DFT results

1. ScAl(BO₃)₂ (space group R3̄, rhombohedral): HSE06 calculated direct gap Eg^dir 6.75 eV
2. Y₂O₃ (space group R3̄c, rhombohedral): HSE06 calculated direct gap Eg^dir 6.16 eV, calculated band gap in the presence of spin-orbit coupling 6.05 eV [lab value: Y2O3 (bixbyite, Ia-3): band gap = 5.5 eV]
3. La₃Cu₃Sb₄ (space group I4̄3d, cubic): HSE06 calculated direct gap Eg^dir 0.56 eV
4. Mg₄P₆N₁₂Te (space group I4̄3m, cubic): HSE06 calculated direct gap Eg^dir 6.09 eV
5. Cs₄AgCl₃ (space group Pm3̄m, cubic): r²SCAN calculated direct gap Eg^dir 2.03 eV
6. LiBeP (space group P6₃mc, hexagonal): r²SCAN+rVV10 calculated direct gap Eg^dir 2.59 eV
7. Cs₄Mg₃Br₄Cl₆ (space group Cmce, orthorhombic): HSE06 calculated direct gap Eg^dir 5.88 eV, calculated band gap in the presence of spin-orbit coupling 5.73 eV
8. Dy₉S₈F₁₁ (space group Imm2, orthorhombic): HSE06 (remark: 4f levels left out) calculated direct gap Eg^dir 2.18 eV
9. dolomite (CaMg(CO₃)₂): r²SCAN calculated direct gap Eg^dir 6.24 eV
10. Cs₅SnP₃ (space group P2₁/c, monoclinic): HSE06 calculated direct gap Eg^dir 1.65 eV
11. Ga₅SbTe₂ (space group I4̄2m, tetragonal): r²SCAN+rVV10 calculated direct gap Eg^dir 0.49 eV
12. Ga₃VO₇ (space group R3m, rhombohedral): HSE06 calculated direct gap Eg^dir 5.02 eV
13. KLiMgSiS₄ (space group I4̄, tetragonal): HSE06 calculated direct gap Eg^dir 4.40 eV
14. BeSiN₂ (space group P4̄m2, tetragonal): r²SCAN+rVV10 calculated direct gap Eg^dir 4.19 eV
15. KBaBiUO₇ (space group Imma, orthorhombic): HSE06 calculated direct gap Eg^dir 2.77 eV, theoretical density 6.71 g/cc
16. BiAlTeO₆ (space group P312, trigonal): r²SCAN calculated direct gap Eg^dir 3.25 eV
17. SiBCP (space group R3m): r²SCAN calculated direct gap Eg^dir 2.82 eV
18. ordered Ga₀.₂Al₀.₈P (space group R3m, rhombohedral): HSE06 calculated direct gap Eg^dir 3.08 eV, calculated band gap in the presence of spin-orbit coupling 2.17 eV
19. orthorhombic Y2W3O12 (space group Pbcn): r²SCAN calculated direct gap Eg^dir 5.14 eV, calculated band gap in the presence of spin-orbit coupling 5.07 eV
20. NiPtS₂ (space group Pmmm, orthorhombic): HSE06 calculated direct gap Eg^dir 1.15 eV
21. ThOs4Sb12 (space group Im-3): HSE06 calculated direct gap Eg^dir 1.10 eV
22. InAlAs2 (space group R3m): HSE06 calculated direct gap Eg^dir 1.39 eV, calculated band gap in the presence of spin-orbit coupling 1.26 eV
23. RbInI₂ (space group Pnma, orthorhombic): HSE06+D3 calculated direct gap Eg^dir 1.36 eV, theoretical density 4.51 g/cc
24. Sc₃Al₅O₁₂ (space group Ia3̄d, cubic): HSE06 calculated direct gap Eg^dir 5.90 eV, theoretical density 3.87 g/cc, energy above the convex hull of competing phases 32 meV per atom